Simulation summary

(100)-oriented tetragonal Nb1 Sc1 Si1 surface (P4/nmm), 9.6 Å thick layer by optB86b-vdW → electronic DOS in a window of about ±0.2 eV centered on the Fermi energy 1.147 states/eV per atom
ordered Hf0.5Zr0.5SSe, F substituting for S (F_S) (next to 2 Hf and 1 Zr) in a sheet, site fraction 1/12 by PET-MAD-S 1.6 (machine-learned potential) → energy of substitution -2.46 eV
WPd2 (Immm), neutral Pd-on-W antisite, 27-atom cell by PBEsol → electronic DOS in a window of about ±0.4 eV centered on the Fermi energy 0.649 states/eV per atom
(110)-oriented tetragonal Mg4 Zn5 Zr1 surface (P4/mmm), 4.5 Å thick layer by HSE06 → theoretical electronic band gap 0.00 eV
(110)-oriented tetragonal Au5 In1 Y4 surface (P4/mmm), 7.5 Å thick layer by HSE06 (remark: doubtful) → electronic DOS in a window of about ±0.2 eV centered on the Fermi energy 0.527 states/eV per atom
inverse Heusler Fe2CoSi (F-43m) by HSE06 → net magnetization 1.49 Bohr magnetons per atom; vs measured: saturation moment per atom 1.3 μB (polycrystal, 1.8 K, SQUID magnetometry)
rhombohedral Co2 Cu1 Sn4 (R-3m) by r²SCAN → cell volume per atom 18.4 Å^3/atom
Rb2KNaCu2As2 (Pm) by DD-r2SCANH → theoretical electronic band gap 1.89 eV
tetragonal Al3 Ru2 (I4/mmm), Au substituting for Ru (Au_Ru), site fraction 1/18 by HSE06 → electronic DOS in a window of about ±0.4 eV centered on the Fermi energy 0.180 states/eV per atom
monoclinic Re1 S3 Se3 W2 (Cm) by MS-B86bl (remark: doubtful: it includes the strain energy of another functional's geometry) → E_form -0.38 eV atom⁻¹
(110)-oriented tetragonal Al5 Ir4 Pt1 surface (P4/mmm), 4.1 Å thick layer by PBEsol → electronic DOS in a window of about ±0.2 eV centered on the Fermi energy 0.601 states/eV per atom
(100)-oriented tetragonal As1 B3 N2 surface (I-4m2), 8.5 Å thick layer by PBEsol+D3(BJ) (remark: doubtful: it includes the strain energy of another functional's geometry) → surface energy 0.91 J/m2
monoclinic ordered MoS0.75Te1.25 (Cm) by rev-vdW-DF2 (remark: doubtful: the gap is so narrow that the bands may be inverted) → hole effective mass m_h* harmonically averaged over directions 1.334 mₑ
(010)-oriented orthorhombic ordered Cd0.5Hg0.5S surface (Pmc21), 7.2 Å thick layer by r²SCAN → electron affinity (EA) 4.70 eV
tetragonal Ca1 Ge2 Mg1 Ni1 (I-4m2), neutral Mg antisite on the Ni site (Mg_Ni), pure-element reservoirs, 25-atom supercell by PBEsol → formation energy E_f 0.03 eV
monoclinic Ag2 Ba2 Ca1 S4 (C2/m) by PBEsol → a-axis length 15.09 Å, cell length b 4.045 Å, cell parameter along the c axis 7.414 Å
Cd2Zn3S4Se (I-4m2) by Stillinger-Weber (force field) → elastic tensor component C44 39.28 GPa, isotropic Poisson ratio (VRH) 0.291, isotropic aggregate V_P 5.128 km s⁻¹, transverse wave speed c_T in a polycrystalline solid 2.786 km s⁻¹, Debye temperature from elastic wave velocities 328.3 K
orthorhombic O5 Ta2 (Cmmm), Mo substituting for Ta (Mo_Ta), 25% Mo-doped by HSE06 → theoretical HOMO-LUMO gap 1.062 eV, cell spin magnetic moment 1 μ_B, largest atomic spin magnetic moment 0.864 μ_B
(10-10)-oriented trigonal C1 Ti2 surface (P-3m1), 10.5 Å thick layer by AM05 → electronic DOS in a window of about ±0.2 eV centered on the Fermi energy 1.004 states/eV per atom
(100)-oriented tetragonal Ga2 Ni2 Sr1 surface (P4/nmm), 8.4 Å thick layer by PBEsol → E_vac − E_F 3.60 eV
(001)-oriented orthorhombic ordered K0.5Li0.5CuCl2 surface (I222), 16.0 Å thick layer by HISS → electron affinity (EA) 2.28 eV
(11-20)-oriented trigonal B1 In1 P2 surface (P3m1), 7.2 Å thick layer by r2SCAN+SOC → valence band maximum below the vacuum level 5.20 eV
tetragonal Mn1 Pt2 Ta1 (P4/mmm), Nb substituting for Ta (Nb_Ta), site fraction 1/8 by r²SCAN → cell spin magnetic moment 15.76 μ_B, largest atomic spin magnetic moment 3.186 μ_B
(100)-oriented tetragonal Co4 Ni2 Ru1 surface (I4mm), 3.8 Å thick layer by PET-OMat-S (machine-learned potential) → surface energy 2.46 J/m2